DFT results

Crystal  Symmetry  System  Theory  Remark  Result  lab value
TmPtP  P-6m2  -  r²SCAN  -  V/N 18.4 A^3/atom  -
Na3TlI4  I4/mmm  -  r2SCAN+rVV10  -  E_form -1.25 eV/atom  -
ZrMoRu2P2  P21/m  -  GGA-PBEsol  -  net magnetic moment μ 0.00 μ_B/atom  -
BaTa2O3(AsO4)2  R-3c  neutral O vacancy  r²SCAN  -  vacancy-induced change in total magnetic moment 0.00 μB  -
CsTh2Pa2As5  R-3m  (0001) face  GGA-PBE  -  γ_surf 0.33 J/m^2  -
YRh5  P6/mmm  -  r2SCAN+rVV10  -  E_form -0.30 eV/atom  -
K2Tl10U3O15  Cm  N on the O site  the study of a defect (r2SCAN, against HSE06's band edges)  -  defect formation energy E_f (EF at midgap, most favorable chemical potentials) 3.10 eV  -
Cu6Ga4S9  Cm  -  LDA  -  V/N 17.2 A^3/atom  -
Lu2CCl2  R-3m  -  optB86b-vdW  -  interlayer sliding barrier 1.05 meV Å⁻²  -
TiNbIr6  P4/mmm  -  r²SCAN  -  calculated bandgap energy 0.00 eV  -
CuGaI4  I-4  -  r²SCAN  -  V/N 37.9 A^3/atom  volume = 35.91 Å³/atom (diffraction)
Tm2SiO5  P21/c  -  B3LYP  4f levels left out  calculated Eg^dir 6.93 eV  -